MN12-SX predicts that InGa5As6 (R3) has a theoretical smallest direct gap of 0.956 eV.
MS2 predicts that ordered Ga$_{0.5}$Al$_{0.5}$P$_{0.5}$Sb$_{0.5}$ (#26) (in the GaAlAsSb lattice) has a theoretical smallest direct gap of 0.534 eV.
HSE06 gives Ba4Zn2As3P (Cm) a theoretical smallest direct gap of 1.346 eV.
PBE0 gives ordered Mg$_{0.5}$Zn$_{0.5}$Se$_{0.75}$Te$_{0.25}$ (#5) (in the Cd$_2$Zn$_2$Se$_3$Te lattice) a theoretical smallest direct gap of 3.211 eV.
r²SCAN gives CN (#58) ([010] axis strained by +1%, remaining dimensions unchanged) a theoretical smallest direct gap of 4.930 eV.
DD-r2SCANH predicts that NaO$_2$Sb (#15) has a theoretical smallest direct gap of 3.290 eV.
AM05 gives AuS (#12) (under biaxial strain of -1.5% in the (100) plane) a theoretical smallest direct gap of 1.448 eV.
HISS+SOC predicts that AlO$_3$Y (#26) has a theoretical smallest direct gap of 6.958 eV.
DD-r2SCANH gives BaO$_3$Zr (#167) a theoretical smallest direct gap of 5.470 eV. In experiments on BaO3Zr (cubic perovskite, Pm-3m), the smallest direct gap is 4.89 eV (UV-visible transmittance).
HSE06+D3(BJ) predicts that ordered PtSe$_{0.75}$S$_{1.25}$ (#156) (remark: doubtful: it relaxed to a cell whose proportions differ from the given one's by over 8%) has a theoretical smallest direct gap of 0.715 eV.
r2SCAN+rVV10 gives As$_2$BRb$_3$ (#15) a theoretical smallest direct gap of 2.003 eV.
QSGW gives O$_2$Zn (#205) (under biaxial strain of +1% in the (110) plane) a theoretical smallest direct gap of 6.409 eV.
PBEsol predicts that CaO$_8$SeZr$_2$ (#65) (in the CaZr$_2$TeO$_8$ lattice) has a theoretical smallest direct gap of 1.244 eV.
HSE06 gives Hf$_2$LuNbO$_8$ (#82) a theoretical smallest direct gap of 5.113 eV.
r²SCAN predicts that ordered NaMg$_{0.5}$Hg$_{0.5}$F$_3$ (#146) (uniaxially strained by +1% along [1-100]) has a theoretical smallest direct gap of 3.677 eV.
HSE06 predicts that InAl3P4 (Cm) has a theoretical smallest direct gap of 2.430 eV.
HSE06 gives AsB$_2$P (#26) a theoretical smallest direct gap of 1.754 eV.
HSE06 gives chalcopyrite CuInTe$_2$ a theoretical smallest direct gap of 1.030 eV. As measured, CuInTe2 (I-42d) has a band gap of 0.95 eV (chalcopyrite, 298 K).
Hartree-Fock predicts that SrSc2SnO6 (R3) (at 4 GPa) has a theoretical smallest direct gap of 13.61 eV.
PBE0+SOC predicts that Ca$_2$S$_4$Th (#65) (uniaxially strained by -4.5% along [001]) has a theoretical smallest direct gap of 4.073 eV.
HSE06 predicts that C$_3$GeSi$_3$Sn (#8) (under biaxial strain of +0.5% in the (010) plane) has a theoretical smallest direct gap of 0.770 eV.
HISS+SOC predicts that Al$_3$As$_3$In$_4$Sb$_4$ (#160) (in the Ga$_4$Al$_3$Sb$_4$As$_3$ lattice) has a theoretical smallest direct gap of 0.303 eV.
HSE06 predicts that GeMg$_4$Se$_5$ (#87) has a theoretical smallest direct gap of 1.738 eV.
HSE06 predicts that Mg$_2$PbSeTe$_3$Zn (#38) has a theoretical smallest direct gap of 1.573 eV, a hole mass (harmonic mean over directions) of 0.363 m_e, a shear modulus (Hill average) of 20.83 GPa, a Young's modulus (Hill average) of 53.67 GPa, a Poisson's ratio (Hill average) of 0.288 and a longitudinal speed of sound in a polycrystal of 3.406 km/s.